MgVPCl in P4/mmm, -1.5% biaxial strain in the (001) plane; LDA (VWN); magnetic moment: 0.00 μ_B/atom
hexagonal ReS4W in P-6m2, No. 187; SCAN; magnetic moment: 0.14 μ_B/atom
NaMnVF6 in P42nm, +1% biaxial strain in the (001) plane; LAK; magnetic moment: 0.78 μ_B/atom
cubic perovskite SRO, at 5 GPa; r2SCAN; magnetic moment: 0.41 μ_B/atom [measured: SrRuO3 (Pnma): net moment 0.324 μB/atom (roughly, extrapolated to 0 K, by SQUID magnetometry, on a single crystal)]
orthorhombic Al4CoNi2Rh in Fmm2, No. 42; LDA; magnetic moment: 0.01 μ_B/atom
trigonal AgCo in P3m1, No. 156, biaxial ε_∥ = -0.5%, (0001) plane; PBEsol; magnetic moment: 0.84 μ_B/atom
trigonal PtSe6SnV in P3m1, No. 156; rev-vdW-DF2; magnetic moment: 0.14 μ_B/atom
orthorhombic barium cuprate in Pmma, No. 51; HSE06; magnetic moment: 0.25 μ_B/atom
L10 iron platinum in P4/mmm, No. 123; SCAN; magnetic moment: 1.74 μ_B/atom [measured: net moment 1.7 μB/atom]
cubic CoGd4In in F-43m, No. 216; PBE+U; magnetic moment: 4.92 μ_B/atom
tetragonal Fe2O6Sr3Zn in P4/mmm, No. 123; PBE; magnetic moment: 0.54 μ_B/atom
tetragonal CoFe2Ni in P4/mmm, No. 123, biaxial ε_∥ = -1%, (100) plane; TPSS; magnetic moment: 1.95 μ_B/atom